magnesium gold tin sulfide MgAu2SnS4 in I-4, on the lattice of MgAg2SnS4 by DFT (PBEsol) -> mean distance to the nearest neighbour 2.460 Å, mean distance from the Au site to its 4 nearest neighbours 2.482 Å
iridium platinum ruthenium silicide Ir2PtRuSi4 in Pm by DFT (PBE) -> density of states within about 0.2 eV of the Fermi level 0.334 states/eV per atom
hexagonal Na3Sb in P63/mmc by revPBE -> volume 31.2 Å³/atom; vs measured: volume = 29.48 Å³/atom (diffraction)
cubic LaAlO3 in Pm-3m by MACE-MPA-0 (machine-learned potential) -> volume 11.1 Å³/atom; vs measured: volume = 11.11 Å³/atom (diffraction)
As2Ga2InSb in I-4m2 by DFT (PBEsol) -> elastic constant C44 40.69 GPa, Poisson's ratio (Hill average) 0.268, Vickers hardness (empirical estimate) 4.780 GPa, longitudinal speed of sound in a polycrystal 4.259 km/s, transverse speed of sound in a polycrystal 2.399 km/s, elastic Debye temperature 266.6 K
titanium rhenium selenide TiReSe4 in P-6m2, at 1.5 GPa by vdW-DF-cx -> calculated band gap 0.00 eV
ordered CdTe0.75Se0.25 in P-43m, -0.5% biaxial strain in the (111) plane by SevenNet-l3i5 (machine-learned potential) -> volume 34.6 Å³/atom
V5P4Br4 in Cm, +2% biaxial strain in the (001) plane by DFT (PBE) -> longest distance from P to its first shell of neighbours 2.617 Å, strain normal to the (001) plane -0.792 %
indium gallium aluminum oxide InGa2AlO6 in Cm by DFT-LDA -> hole mass (harmonic mean over directions) 2.788 m_e
RuNiAl2 intermetallic in P4/mmm by MACE-MPA-0 (machine-learned potential) -> volume 12.8 Å³/atom
lead aluminum zirconium oxide PbAl2ZrO6 in R32 by DFT (PBE) (remark: doubtful: it includes the strain energy of another functional's geometry) -> formation energy -2.58 eV/atom
potassium lanthanum tin oxide KLaSn2O6 in P4/mmm, +1.5% biaxial strain in the (110) plane by HSE06@PBE -> calculated band gap 3.25 eV
Cd4SSeTe2 in Pm by PET-OMat-S (machine-learned potential) -> shear modulus (Hill average) 13.68 GPa, Young's modulus (Hill average) 36.85 GPa, Poisson's ratio (Hill average) 0.347, longitudinal speed of sound in a polycrystal 3.321 km/s, transverse speed of sound in a polycrystal 1.609 km/s, elastic Debye temperature 169.5 K
aluminum tungsten nitride AlWN2 in P-3m1 by DFT (PBE) -> density of states within about 0.2 eV of the Fermi level 0.233 states/eV per atom, mean Fermi velocity 7.300 10⁵ m/s
ClH2In in P6/mmm by DFT (PBE) -> density of states within about 0.2 eV of the Fermi level 0.153 states/eV per atom, mean Fermi velocity 9.362 10⁵ m/s
AgCCd2Cl in Imma, Cm order by PBE+D3(BJ) (remark: doubtful: it includes the strain energy of another functional's geometry) -> energy relative to the P4mm order -9.518 meV/atom
MgZnO2 in P4/mmm by MACE-MPA-0 (machine-learned potential) -> energy relative to the R-3m order -8.235 meV/atom
tungsten molybdenum nitride WMo2N3 in P-6m2 by r2SCAN meta-GGA -> lattice constant a 2.849 Å, lattice constant c 17.16 Å, density 11.51 g/cm³, mean distance to the nearest neighbour 2.169 Å
ZrVH4 in R-3m by MACE-MPA-0 (machine-learned potential) -> volume 7.9 Å³/atom
Rb2Ca2FeO4 in C2/m by r2SCAN meta-GGA -> largest spin moment on one atom 3.650 μB
titanium cobalt palladium silicide TiCoPd3Si10 in R3m by PET-OMat-S (machine-learned potential) -> shear modulus (Hill average) 40.67 GPa, Young's modulus (Hill average) 110.0 GPa, elastic constant C11 174.3 GPa, elastic constant C12 93.27 GPa, elastic constant C13 96.54 GPa, elastic constant C33 201.0 GPa
Sc2Se2Te, sheet by PET-OMat-S (machine-learned potential) -> mean in-plane Young's modulus of the sheet 71.94 N/m
lithium copper vanadium fluoride LiCu3V2F12 in Cmmm by r2SCAN meta-GGA -> net magnetic moment 0.11 μB/atom
Br3Cs2I3Pb2 in Pmmm, at 2 GPa by r2SCAN meta-GGA -> volume 42.6 Å³/atom